Relaxed structures from a DFT study of interstitial C in Bi2Se3 (R-3m)

They can include metastable forms and reference structures, such as a clean host or a free molecule. Learned potentials proposed many of the starting structures, and made any amorphous part.

A periodic cell (Bi20CSe30, charge -1, atomic moments summing to 0.7 μB), relaxed in r2SCAN+rVV10 with forces of up to 0.10 eV/Å left:
51
Lattice="-10.3616 3.5894 0 -4.1447 -4.7858 -9.76 -6.217 -5.9823 9.76" pbc="T T T"
Bi -12.496 -2.389 -7.881
Bi -8.289 -2.358 -7.833
Se -6.165 -3.565 -6.269
Se -10.486 -3.533 -6.332
Se -14.496 -3.557 -6.237
Se -12.481 -0.036 -6.24
Se -8.328 -4.292 -4.335
Se -16.604 -4.792 -3.431
Se -12.368 -4.781 -3.415
Se -14.643 -1.214 -3.422
Se -10.549 -1.191 -3.434
Se -6.109 -1.166 -3.447
C -8.31 -4.959 -2.567
Bi -8.333 -2.586 -2.076
Bi -18.652 -6.025 -1.915
Bi -14.484 -5.947 -1.881
Bi -12.54 -2.386 -1.886
Bi -4.158 -2.396 -1.886
Bi -10.395 1.163 -1.883
Bi -10.254 -5.983 -1.787
Bi -6.37 -6 -1.799
Se -10.414 -10.74 0.006
Se -8.306 -0.08 0.004
Se -4.144 0.009 0.039
Se -16.561 -7.152 0.052
Se -12.489 -7.181 0.1
Se -8.283 -7.233 0.106
Se -10.421 -3.563 0.094
Se -6.196 -3.551 0.066
Se -12.426 0.009 0.072
Se -14.498 -3.629 0.159
Bi -6.253 -1.197 1.932
Bi -10.347 -8.347 1.977
Bi -16.562 -4.812 2.039
Bi -12.447 -4.751 1.996
Bi -8.302 -4.769 1.988
Bi -14.535 -1.19 1.992
Bi -10.372 -1.199 1.969
Bi -2.074 -1.211 1.969
Se -10.321 -5.964 3.549
Se -8.288 -2.384 3.542
Se -4.158 -2.354 3.527
Se -14.51 -6.01 3.579
Se -6.223 -5.957 3.553
Se -12.432 -2.363 3.554
Se -8.282 -7.169 6.338
Se -14.516 -3.639 6.311
Se -10.379 -3.557 6.341
Se -6.188 -3.578 6.335
Bi -12.434 -4.815 7.883
Bi -8.284 -4.756 7.869

A periodic cell (Bi20CSe30, charge -2), relaxed in r2SCAN+rVV10 with forces of up to 0.11 eV/Å left:
51
Lattice="-10.3616 3.5894 0 -4.1447 -4.7858 -9.76 -6.217 -5.9823 9.76" pbc="T T T"
Bi -12.426 -2.37 -7.8
Bi -8.218 -2.382 -7.734
Se -14.539 -3.553 -6.29
Se -10.362 -3.565 -6.272
Se -6.355 -3.686 -6.168
Se -12.394 -0.064 -6.106
Se -16.55 -4.834 -3.528
Se -8.318 -4.751 -3.521
Se -12.641 -4.665 -3.526
Se -14.366 -1.09 -3.521
Se -10.348 -1.238 -3.399
Se -6.188 -1.246 -3.385
Bi -18.666 -6.101 -2.062
Bi -6.134 -5.943 -2.064
Bi -10.494 -5.901 -2.047
Bi -14.53 -5.956 -1.865
Bi -12.458 -2.38 -1.858
Bi -8.294 -2.447 -1.857
Bi -10.36 1.182 -1.866
Bi -4.118 -2.392 -1.839
Se -8.319 -7.178 -0.672
Se -10.314 -10.704 0.005
Se -16.674 -7.111 -0.009
Se -12.374 -7.141 0.016
Se -10.332 -3.667 0.021
Se -6.21 -3.685 0.024
Se -14.579 -3.58 0.027
Se -12.427 -0.022 0.044
Se -4.144 0.012 0.013
Se -8.282 -0.002 0.052
C -8.265 -7.187 1.233
Bi -10.149 -8.266 2.049
Bi -8.276 -5 2.028
Bi -12.467 -4.845 2.023
Bi -16.734 -4.686 2.015
Bi -14.485 -1.211 1.968
Bi -10.311 -1.229 1.998
Bi -6.256 -1.221 1.99
Bi -2.098 -1.129 1.964
Se -12.416 -2.403 3.533
Se -4.136 -2.398 3.506
Se -14.331 -6.102 3.616
Se -6.121 -5.931 3.641
Se -8.275 -2.196 3.609
Se -10.405 -5.932 3.66
Se -14.511 -3.826 6.226
Se -6.295 -3.601 6.239
Se -8.266 -7.165 6.348
Se -10.37 -3.578 6.34
Bi -12.427 -4.807 7.885
Bi -8.281 -4.757 7.898

A periodic cell (Bi20CSe30, charge +2), relaxed in r2SCAN+rVV10 with forces of up to 0.27 eV/Å left:
51
Lattice="-10.3616 3.5894 0 -4.1447 -4.7858 -9.76 -6.217 -5.9823 9.76" pbc="T T T"
Bi -12.404 -2.474 -7.861
Bi -8.349 -2.453 -7.8
Se -10.364 -3.66 -6.275
Se -6.221 -3.568 -6.283
Se -14.466 -3.546 -6.269
Se -12.027 -0.118 -6.111
C -10.397 -0.237 -5.173
Se -16.567 -4.863 -3.552
Se -8.268 -4.84 -3.554
Se -6.177 -1.253 -3.563
Se -12.443 -4.832 -3.536
Se -14.534 -1.234 -3.519
Se -10.384 -1.057 -3.462
Bi -18.649 -5.998 -1.959
Bi -14.567 -6.044 -2.029
Bi -10.366 -5.997 -2.037
Bi -6.232 -6.015 -2.004
Bi -12.585 -2.473 -1.957
Bi -8.101 -2.446 -1.996
Bi -4.057 -2.373 -1.946
Bi -10.331 1.338 -1.846
Se -16.545 -7.211 -0.076
Se -14.464 -3.617 -0.071
Se -6.238 -3.608 -0.105
Se -10.329 -10.721 0.027
Se -8.308 -7.178 -0.001
Se -8.283 -0.055 -0.05
Se -12.418 -0.03 -0.029
Se -4.12 -0.014 -0.033
Se -12.353 -7.189 0.089
Se -10.459 -3.629 0.088
Bi -16.598 -4.694 1.702
Bi -10.518 -8.268 1.847
Bi -8.231 -4.769 1.935
Bi -12.279 -4.659 1.868
Bi -14.432 -1.179 1.916
Bi -6.186 -1.231 1.9
Bi -2.05 -1.191 1.921
Bi -10.3 -1.149 1.936
Se -6.18 -6.012 3.416
Se -10.348 -5.916 3.464
Se -8.244 -2.373 3.477
Se -4.115 -2.406 3.465
Se -12.394 -2.342 3.478
Se -14.956 -6.062 3.717
Se -8.239 -7.148 6.246
Se -10.364 -3.649 6.223
Se -6.213 -3.618 6.231
Se -14.505 -3.602 6.267
Bi -12.428 -4.814 7.808
Bi -8.29 -4.798 7.8

A periodic cell (Bi20CSe30, charge +1, atomic moments summing to 0.7 μB), relaxed in r2SCAN+rVV10 with forces of up to 0.40 eV/Å left:
51
Lattice="-10.3616 3.5894 0 -4.1447 -4.7858 -9.76 -6.217 -5.9823 9.76" pbc="T T T"
Se -14.507 -1.231 -9.659
Bi -12.421 -2.52 -7.781
Bi -8.294 -2.42 -7.746
Se -14.496 -3.635 -6.192
Se -10.363 -3.625 -6.191
Se -6.205 -3.61 -6.2
Se -12.427 -0.068 -6.231
Se -8.312 -4.819 -3.456
Se -16.587 -4.839 -3.436
Se -12.45 -4.843 -3.435
Se -14.496 -1.191 -3.419
Se -10.378 -1.176 -3.413
Se -6.176 -1.24 -3.41
C -2.101 -1.3 -2.704
Bi -18.65 -6.012 -1.879
Bi -14.518 -6.035 -1.893
Bi -10.373 -6.032 -1.901
Bi -6.218 -5.993 -1.906
Bi -12.436 -2.416 -1.91
Bi -8.3 -2.421 -1.903
Bi -4.118 -2.388 -1.766
Bi -10.408 1.212 -1.773
Se -12.44 -7.285 0.024
Se -14.536 -3.633 0.023
Se -10.351 -3.624 0.035
Se -16.58 -7.229 0.071
Se -8.288 -7.199 0.052
Se -6.223 -3.619 0.061
Se -12.421 -0.054 0.083
Se -8.309 -0.045 0.091
Se -4.173 -0.041 0.094
Bi -16.563 -4.829 1.927
Bi -12.479 -4.779 1.928
Bi -8.28 -4.803 1.924
Bi -10.376 -8.406 1.975
Bi -10.362 -1.261 2.023
Bi -14.482 -1.205 1.975
Bi -6.214 -1.248 2.034
Bi -2.068 -1.237 2.039
Se -14.497 -5.988 3.52
Se -10.417 -5.958 3.479
Se -6.176 -5.998 3.492
Se -12.454 -2.471 3.552
Se -8.29 -2.445 3.555
Se -4.145 -2.439 3.579
Se -8.348 -7.297 5.274
Se -10.35 -3.693 6.349
Se -6.266 -3.699 6.351
Se -14.561 -3.629 6.355
Bi -12.455 -4.821 7.877
Bi -8.305 -4.886 7.968

A periodic cell (Bi20CSe30, charge +3, atomic moments summing to 0.6 μB), relaxed in r2SCAN+rVV10 with forces of up to 0.18 eV/Å left:
51
Lattice="-10.3616 3.5894 0 -4.1447 -4.7858 -9.76 -6.217 -5.9823 9.76" pbc="T T T"
Bi -12.398 -2.392 -7.769
Bi -8.232 -2.355 -7.79
Se -14.491 -3.601 -6.277
Se -10.297 -3.546 -6.253
Se -6.19 -3.591 -6.208
Se -12.407 -0.007 -6.233
Se -12.497 -5.198 -3.689
Se -8.301 -4.834 -3.508
Se -10.409 -1.215 -3.502
Se -6.295 -1.183 -3.505
Se -14.514 -1.147 -3.488
Se -16.54 -4.795 -3.433
Bi -8.356 -2.454 -1.96
Bi -4.237 -2.33 -1.976
Bi -10.412 1.229 -2.021
Bi -10.293 -6.05 -1.89
Bi -18.581 -6.029 -1.933
Bi -6.203 -5.933 -1.944
Bi -12.469 -2.214 -1.86
Bi -14.575 -5.93 -1.707
Se -12.463 -0.057 -0.102
Se -8.217 0.054 -0.104
Se -16.54 -7.198 0.02
Se -12.398 -7.186 0.026
Se -8.275 -7.147 0.046
Se -14.491 -3.575 0.005
Se -10.363 -3.595 -0.021
Se -6.23 -3.552 0.012
Se -10.358 3.552 -0.032
Se -4.157 0.001 0.061
Bi -8.323 -4.947 1.876
Bi -12.407 -4.802 1.922
Bi -10.516 -1.18 1.89
Bi -6.018 -1.091 1.884
Bi -10.347 -8.416 1.966
Bi -16.545 -4.822 2.012
Bi -14.605 -1.179 1.954
Bi -2.029 -1.129 2.001
Se -14.456 -5.954 3.528
Se -10.356 -6.028 3.491
Se -6.234 -5.99 3.513
Se -4.099 -2.372 3.502
Se -12.439 -2.344 3.467
Se -8.375 -2.318 3.477
C -8.866 -2.044 5.278
Se -10.018 -3.306 6.055
Se -8.322 -7.145 6.248
Se -14.501 -3.587 6.252
Se -6.128 -3.649 6.287
Bi -8.149 -4.788 7.824
Bi -12.608 -4.871 7.905

A periodic cell (Bi20CSe30, charge +2), relaxed in r2SCAN+rVV10 with forces of up to 0.19 eV/Å left:
51
Lattice="-10.3616 3.5894 0 -4.1447 -4.7858 -9.76 -6.217 -5.9823 9.76" pbc="T T T"
Bi -8.252 -2.364 -7.794
Bi -12.274 -2.326 -7.833
Se -14.468 -3.733 -6.316
Se -10.313 -3.558 -6.278
Se -12.4 0.041 -6.266
Se -6.207 -3.535 -6.246
C -14.461 -4.636 -4.624
Se -16.122 -4.71 -3.729
Se -12.828 -4.686 -3.664
Se -8.256 -4.812 -3.511
Se -10.383 -1.253 -3.52
Se -6.218 -1.187 -3.507
Se -14.478 -1.124 -3.516
Bi -6.127 -5.92 -1.989
Bi -8.284 -2.398 -1.957
Bi -10.398 1.142 -1.972
Bi -18.779 -6.109 -1.904
Bi -10.186 -6.09 -1.891
Bi -4.146 -2.356 -1.935
Bi -12.445 -2.324 -1.929
Bi -14.474 -6.079 -1.722
Se -8.346 -7.159 -0.132
Se -10.366 -3.635 -0.054
Se -16.612 -7.164 0.047
Se -12.392 -7.181 -0.03
Se -14.516 -3.562 0.042
Se -6.21 -3.575 -0.001
Se -8.287 0.021 -0.003
Se -12.419 0.053 0.012
Se -4.092 0.023 0.069
Bi -10.372 -1.33 1.821
Bi -12.417 -4.77 1.925
Bi -8.262 -4.774 1.923
Bi -14.489 -1.174 1.923
Bi -6.278 -1.214 1.907
Bi -10.328 -8.355 1.993
Bi -16.496 -4.725 1.995
Bi -2.225 -1.149 1.966
Se -10.346 -5.953 3.488
Se -14.5 -5.906 3.518
Se -6.189 -5.924 3.506
Se -12.42 -2.389 3.463
Se -8.312 -2.423 3.472
Se -4.158 -2.335 3.521
Se -8.302 -7.196 6.244
Se -14.523 -3.641 6.249
Se -6.203 -3.655 6.258
Se -10.382 -3.562 6.309
Bi -12.483 -4.812 7.809
Bi -8.323 -4.8 7.787
Se -16.459 -2.357 9.632

A periodic cell (Bi20CSe30, charge +2), relaxed in r2SCAN+rVV10 with forces of up to 0.22 eV/Å left:
51
Lattice="-10.3616 3.5894 0 -4.1447 -4.7858 -9.76 -6.217 -5.9823 9.76" pbc="T T T"
Bi -12.422 -2.376 -7.906
Bi -8.405 -2.348 -7.878
Se -10.388 -3.572 -6.323
Se -12.512 -0.068 -6.265
Se -5.851 -3.86 -6.101
Se -14.501 -3.207 -6.12
C -14.587 -1.263 -5.492
Se -16.6 -4.819 -3.484
Se -12.368 -4.827 -3.51
Se -8.295 -4.825 -3.468
Se -14.57 -1.298 -3.495
Se -10.338 -1.243 -3.465
Se -6.216 -1.216 -3.52
Bi -18.675 -6 -1.987
Bi -14.479 -5.986 -1.957
Bi -4.163 -2.318 -1.954
Bi -10.359 -6.034 -1.948
Bi -12.355 -2.491 -1.904
Bi -8.255 -2.404 -1.929
Bi -10.36 1.168 -1.938
Bi -6.309 -6.056 -1.842
Se -4.128 -0.068 -0.053
Se -12.436 -7.201 0.003
Se -8.264 -7.223 0.01
Se -14.488 -3.628 -0.015
Se -6.218 -3.623 0.01
Se -10.377 -3.53 0.046
Se -12.43 -0.046 0.003
Se -8.297 -0.021 -0.012
Se -16.449 -7.229 0.062
Bi -2.118 -1.28 1.775
Bi -10.315 -8.363 1.891
Bi -10.395 -1.314 1.896
Bi -14.511 -1.235 1.929
Bi -6.243 -1.234 1.922
Bi -16.595 -4.76 2.018
Bi -12.462 -4.842 1.952
Bi -8.242 -4.822 1.99
Se -4.122 -2.402 3.44
Se -14.528 -6.043 3.503
Se -10.357 -6.003 3.484
Se -12.424 -2.418 3.49
Se -8.301 -2.417 3.484
Se -6.208 -5.983 3.554
Se -14.513 -3.623 6.246
Se -10.364 -3.609 6.242
Se -6.179 -3.605 6.236
Se -8.3 -7.193 6.261
Bi -12.449 -4.793 7.772
Bi -8.298 -4.789 7.801
Se -6.227 -5.985 9.73

A periodic cell (Bi20CSe30, charge +1, atomic moments summing to 0.6 μB), relaxed in r2SCAN+rVV10 with forces of up to 0.14 eV/Å left:
51
Lattice="-10.3616 3.5894 0 -4.1447 -4.7858 -9.76 -6.217 -5.9823 9.76" pbc="T T T"
Bi -12.402 -2.427 -7.882
Bi -8.283 -2.379 -7.81
Se -14.499 -3.556 -6.286
Se -10.353 -3.58 -6.283
Se -6.21 -3.583 -6.286
Se -12.433 -0.083 -6.331
Se -12.441 -4.776 -3.509
Se -8.251 -4.78 -3.475
Se -16.556 -4.742 -3.469
Se -14.504 -1.211 -3.479
Se -10.379 -1.218 -3.485
Se -6.145 -1.243 -3.493
Bi -18.66 -5.892 -2.011
Bi -10.351 -5.931 -1.965
Bi -12.447 -2.393 -1.958
Bi -6.198 -5.96 -1.878
Bi -14.486 -5.919 -1.882
Bi -8.225 -2.393 -1.907
Bi -10.433 1.14 -1.93
Bi -4.171 -2.47 -1.844
Se -12.317 0.044 -0.073
Se -4.232 0.086 -0.124
Se -16.591 -7.189 -0.045
Se -12.416 -7.154 0.007
Se -8.291 -7.191 -0.021
Se -14.496 -3.57 0.039
Se -10.323 -3.586 0.03
Se -6.233 -3.602 0.048
Se -8.204 -0.017 -0.039
Bi -16.593 -4.908 1.836
Bi -8.315 -4.732 1.843
Bi -10.247 -1.158 1.845
Bi -10.347 -8.398 1.907
Bi -12.411 -4.807 1.917
Bi -6.18 -1.228 1.933
Bi -1.986 -1.194 1.94
Bi -14.371 -1.323 2.556
Se -10.349 -5.988 3.445
Se -14.505 -5.973 3.48
Se -8.25 -2.363 3.461
Se -12.086 -2.396 3.566
Se -4.056 -2.299 3.575
Se -6.782 -6.384 3.786
C -15.382 -2.376 4.297
Se -14.698 -3.272 5.811
Se -6.223 -3.517 6.243
Se -10.277 -3.599 6.305
Se -8.387 -7.258 6.391
Bi -12.26 -4.86 7.798
Bi -8.219 -4.775 7.834
Se -16.561 -2.396 9.744

A periodic cell (Bi20CSe30, charge -2), relaxed in r2SCAN+rVV10 with forces of up to 0.11 eV/Å left:
51
Lattice="-10.3616 3.5894 0 -4.1447 -4.7858 -9.76 -6.217 -5.9823 9.76" pbc="T T T"
Se -14.477 -1.208 -9.074
Bi -8.248 -2.426 -7.877
Bi -12.296 -2.475 -7.703
Se -10.145 -3.716 -6.227
Se -14.464 -3.636 -6.23
Se -6.236 -3.547 -6.212
Se -12.343 0.013 -6.231
Se -16.426 -4.694 -3.577
Se -10.366 -1.399 -3.606
Se -12.418 -4.812 -3.48
Se -8.25 -4.824 -3.464
Se -14.498 -1.195 -3.497
Se -6.217 -1.186 -3.524
Bi -18.834 -6.091 -2.025
Bi -14.559 -6.004 -2.018
Bi -10.358 -6.009 -1.95
Bi -6.179 -6.048 -1.958
Bi -12.378 -2.372 -1.982
Bi -8.326 -2.363 -1.996
Bi -4.145 -2.381 -1.96
Bi -10.349 1.408 -2.023
Se -8.327 -7.251 0.003
Se -16.628 -7.216 -0.008
Se -12.326 -7.245 0.024
Se -14.495 -3.605 -0.004
Se -10.348 -3.588 -0.045
Se -6.21 -3.567 -0.044
Se -4.053 -0.016 -0.008
Se -12.423 0.098 -0.019
Se -8.31 0.077 -0.015
Bi -14.518 -1.2 1.841
Bi -16.572 -4.82 1.872
Bi -12.419 -4.771 1.878
Bi -8.272 -4.773 1.875
Bi -6.184 -1.217 1.867
Bi -10.348 -1.149 1.861
Bi -10.336 -8.265 2.071
Bi -2.152 -1.249 2.08
Se -14.476 -5.989 3.427
Se -6.216 -5.996 3.419
Se -8.297 -2.354 3.406
Se -12.451 -2.348 3.39
Se -10.336 -5.752 3.537
Se -4.284 -2.505 3.537
Se -8.365 -7.225 6.126
Se -14.435 -3.637 6.111
Se -6.237 -3.525 6.123
Se -10.511 -3.482 6.151
Bi -12.382 -4.729 7.743
Bi -8.108 -4.89 7.758
C -6.215 -5.979 8.541

A periodic cell (Bi38CSe57, charge +4), relaxed in r2SCAN+rVV10 with forces of up to 0.13 eV/Å left:
96
Lattice="-4.1447 9.5717 -9.76 -14.5063 3.5894 0 -4.1447 11.9646 9.76" pbc="T T T"
Bi -16.575 11.948 -7.831
Bi -8.33 11.929 -7.83
Bi -12.429 11.958 -7.821
Se -4.14 7.214 -6.272
Se -6.241 10.731 -6.282
Se -14.501 10.77 -6.294
Se -10.374 10.754 -6.268
Se -16.572 14.315 -6.281
Se -12.425 14.349 -6.276
Se -8.294 14.331 -6.32
Se -10.37 6.015 -3.466
Se -6.216 6.009 -3.492
Se -16.599 9.583 -3.49
Se -12.445 9.569 -3.487
Se -8.3 9.557 -3.481
Se -4.17 9.591 -3.478
Se -14.518 13.135 -3.507
Se -10.379 13.145 -3.492
Se -6.291 13.158 -3.467
Se -8.365 16.741 -3.492
Se -16.558 16.756 -3.486
Se -12.445 16.771 -3.519
Bi -12.461 4.821 -1.972
Bi -14.524 8.421 -1.963
Bi -8.392 11.922 -1.992
Bi -16.606 11.967 -1.959
Bi -14.501 15.525 -2.003
Bi -18.659 15.612 -1.98
Bi -10.43 15.597 -1.981
Bi -4.159 4.806 -1.93
Bi -8.264 4.862 -1.916
Bi -10.363 8.386 -1.92
Bi -6.2 8.369 -1.934
Bi -12.474 11.935 -1.948
Bi -6.377 15.527 -1.924
Bi -12.356 19.178 -1.933
Bi -8.272 19.164 -1.907
Bi -16.34 19.101 -1.831
Se -18.699 17.99 -0.055
Se -14.506 17.953 -0.062
Se -10.366 3.601 -0.016
Se -6.221 3.602 0.001
Se -2.082 3.634 0.045
Se -12.443 7.214 0.044
Se -8.306 7.212 0.02
Se -4.138 7.197 0.019
Se -14.53 10.784 -0.008
Se -10.398 10.791 0.03
Se -16.621 14.39 -0.025
Se -12.431 14.353 0.01
Se -8.306 14.364 0.006
Se -10.337 17.937 -0.02
Se -20.73 21.508 -0.044
Se -16.578 21.54 -0.02
Se -12.428 21.536 -0.016
Se -6.171 10.76 0.087
Bi -14.551 13.326 1.663
Bi -16.597 9.396 1.841
Bi -12.538 9.402 1.826
Bi -4.358 9.656 1.809
Bi -10.172 13.274 1.81
Bi -14.531 5.85 1.931
Bi -6.242 5.983 1.905
Bi -8.383 9.58 1.938
Bi -16.617 16.806 1.906
Bi -8.238 16.853 1.944
Bi -10.382 20.335 1.907
Bi -18.634 20.367 1.907
Bi -14.514 20.356 1.934
Bi -10.349 5.986 1.986
Bi -6.147 13.25 1.971
Bi -12.383 16.774 1.957
Se -14.535 8.244 3.422
Se -6.262 8.405 3.436
Se -8.291 12.034 3.44
Se -14.523 15.592 3.389
Se -10.325 15.57 3.449
Se -10.425 8.363 3.479
Se -18.65 15.582 3.465
Se -6.194 15.617 3.492
Se -16.58 19.167 3.461
Se -12.435 19.153 3.47
Se -12.868 11.908 3.701
Se -16.169 11.902 3.752
C -14.508 11.525 4.491
Se -14.479 10.809 6.22
Se -10.297 10.778 6.311
Se -6.191 10.807 6.256
Se -16.556 14.413 6.306
Se -12.438 14.423 6.319
Se -8.288 14.38 6.293
Se -18.671 17.982 6.276
Bi -6.213 13.144 7.8
Bi -10.334 13.2 7.854
Bi -14.46 13.372 7.94
Se -4.147 11.931 9.728

A periodic cell (Bi38CSe57, charge -1, atomic moments summing to 0.7 μB), relaxed in r2SCAN+rVV10:
96
Lattice="-4.1447 9.5717 -9.76 -14.5063 3.5894 0 -4.1447 11.9646 9.76" pbc="T T T"
Bi -12.458 11.92 -7.889
Bi -16.59 11.956 -7.84
Bi -8.318 11.96 -7.847
Se -4.147 7.185 -6.286
Se -14.513 10.789 -6.296
Se -10.382 10.782 -6.306
Se -6.22 10.774 -6.309
Se -12.459 14.329 -6.324
Se -16.604 14.377 -6.33
Se -8.306 14.364 -6.314
Se -16.604 17.209 -4.396
Se -10.373 5.982 -3.48
Se -6.239 5.99 -3.492
Se -16.588 9.565 -3.488
Se -12.445 9.594 -3.469
Se -8.307 9.616 -3.492
Se -4.114 9.597 -3.471
Se -14.548 13.181 -3.464
Se -10.366 13.187 -3.468
Se -8.35 16.733 -3.452
Se -6.13 13.172 -3.448
Se -12.548 16.744 -3.445
C -16.606 16.568 -2.623
Bi -16.581 18.911 -2.134
Bi -6.216 8.403 -1.965
Bi -16.584 11.944 -1.951
Bi -12.434 4.778 -1.936
Bi -8.295 4.774 -1.942
Bi -4.166 4.788 -1.944
Bi -14.505 8.381 -1.93
Bi -10.353 8.394 -1.938
Bi -12.443 12 -1.93
Bi -8.239 12.008 -1.948
Bi -10.438 15.567 -1.916
Bi -6.244 15.562 -1.919
Bi -12.428 19.143 -1.927
Bi -8.291 19.135 -1.921
Bi -18.526 15.534 -1.816
Bi -14.663 15.549 -1.841
Se -10.375 3.597 -0.015
Se -6.225 3.601 -0.009
Se -2.102 3.597 -0.037
Se -12.439 7.185 -0.027
Se -8.296 7.165 -0.041
Se -4.22 7.214 -0.042
Se -14.507 10.781 -0.011
Se -10.377 10.78 -0.024
Se -6.25 10.753 0.003
Se -8.341 14.356 0.022
Se -10.357 17.934 0.029
Se -18.67 17.991 0.035
Se -14.489 17.97 0.041
Se -20.737 21.537 0.016
Se -16.583 21.464 -0.042
Se -12.429 21.539 0.004
Se -16.575 14.292 0.083
Se -12.431 14.319 0.068
Bi -16.669 9.603 1.837
Bi -8.256 9.602 1.847
Bi -14.546 5.977 1.869
Bi -10.368 5.981 1.891
Bi -6.257 5.967 1.911
Bi -12.438 9.591 1.86
Bi -10.377 13.16 1.937
Bi -6.237 13.175 1.914
Bi -12.462 16.741 1.927
Bi -8.311 16.74 1.936
Bi -16.591 16.767 1.934
Bi -18.669 20.336 1.904
Bi -14.525 20.326 1.898
Bi -10.378 20.327 1.924
Bi -4.201 9.563 1.961
Bi -14.497 13.14 1.973
Se -14.629 8.413 3.347
Se -10.317 8.405 3.402
Se -6.26 8.355 3.478
Se -16.621 11.942 3.462
Se -12.432 11.916 3.497
Se -8.27 11.95 3.463
Se -14.523 15.548 3.492
Se -10.365 15.547 3.486
Se -6.217 15.549 3.471
Se -18.663 15.568 3.469
Se -12.444 19.146 3.468
Se -16.586 19.154 3.472
Se -14.648 10.783 6.272
Se -10.236 10.801 6.27
Se -6.207 10.757 6.293
Se -16.594 14.348 6.293
Se -12.449 14.314 6.289
Se -8.295 14.364 6.288
Se -18.656 17.954 6.283
Bi -14.518 13.117 7.838
Bi -10.361 13.125 7.83
Bi -6.219 13.166 7.823
Se -4.159 11.96 9.745

A periodic cell (Bi38CSe57, charge +1, atomic moments summing to 0.7 μB), relaxed in r2SCAN+rVV10 with forces of up to 0.21 eV/Å left:
96
Lattice="-4.1447 9.5717 -9.76 -14.5063 3.5894 0 -4.1447 11.9646 9.76" pbc="T T T"
Se -4.15 9.571 -9.699
Bi -6.231 8.362 -7.76
Bi -16.579 11.963 -7.789
Bi -12.455 11.956 -7.833
Bi -8.304 11.953 -7.778
Se -14.507 10.753 -6.275
Se -10.385 10.762 -6.261
Se -16.566 14.366 -6.257
Se -12.434 14.353 -6.293
Se -8.294 14.37 -6.283
Se -4.136 7.167 -6.248
Se -6.215 10.775 -6.241
Se -10.375 5.971 -3.462
Se -6.223 5.961 -3.464
Se -16.576 9.56 -3.466
Se -12.447 9.566 -3.471
Se -8.294 9.578 -3.464
Se -4.147 9.578 -3.475
Se -14.496 13.174 -3.484
Se -10.366 13.182 -3.472
Se -6.225 13.183 -3.478
Se -16.567 16.778 -3.496
Se -8.314 16.827 -3.45
Se -12.399 16.83 -3.438
Bi -14.486 15.588 -1.961
Bi -12.43 4.79 -1.91
Bi -8.289 4.781 -1.919
Bi -4.131 4.77 -1.934
Bi -14.5 8.367 -1.919
Bi -10.363 8.38 -1.925
Bi -6.207 8.375 -1.935
Bi -16.569 11.97 -1.938
Bi -12.434 11.974 -1.94
Bi -8.283 11.985 -1.935
Bi -18.635 15.577 -1.949
Bi -10.346 15.578 -1.935
Bi -6.225 15.587 -1.941
Bi -16.553 19.172 -1.948
Bi -8.321 19.194 -1.805
Bi -12.394 19.172 -1.748
Se -2.078 3.51 -0.019
Se -10.374 3.59 0.02
Se -6.215 3.59 0.022
Se -12.443 7.179 0.016
Se -8.295 7.182 0.001
Se -4.136 7.163 -0.019
Se -14.51 10.749 -0.012
Se -10.363 10.767 -0.004
Se -6.207 10.771 -0.024
Se -16.571 14.359 -0.026
Se -12.46 14.372 -0.007
Se -8.278 14.373 -0.002
Se -18.651 17.976 -0.032
Se -14.51 17.95 0.017
Se -16.587 21.538 0.004
Se -20.76 21.559 0.004
Se -10.352 17.931 0.07
Se -12.443 21.558 0.069
Bi -6.228 5.916 1.882
Bi -10.372 5.981 1.927
Bi -16.592 9.573 1.92
Bi -12.437 9.574 1.92
Bi -8.322 9.562 1.878
Bi -4.128 9.569 1.866
Bi -14.518 13.152 1.921
Bi -10.417 13.195 1.87
Bi -6.211 13.177 1.869
Bi -16.566 16.759 1.877
Bi -18.657 20.331 1.925
Bi -14.499 5.981 1.973
Bi -12.466 16.742 1.973
Bi -8.297 16.73 1.968
Bi -14.538 20.336 1.964
Se -6.199 8.336 3.408
Se -8.334 12.015 3.396
Se -18.618 15.562 3.421
Se -14.51 8.389 3.473
Se -10.359 8.38 3.465
Se -16.586 11.934 3.455
Se -12.435 11.977 3.462
Se -14.541 15.534 3.483
Se -10.383 15.534 3.491
Se -6.2 15.536 3.473
Se -16.609 19.128 3.481
Se -12.466 19.135 3.518
Se -6.301 10.688 5.254
Se -14.504 10.795 6.29
Se -10.281 10.779 6.321
Se -8.252 14.312 6.318
Se -16.636 14.355 6.324
Se -12.434 14.356 6.299
Se -18.689 17.897 6.324
C -6.254 10.714 7.02
Bi -14.511 13.177 7.849
Bi -10.349 13.158 7.832
Bi -6.198 13.125 7.95
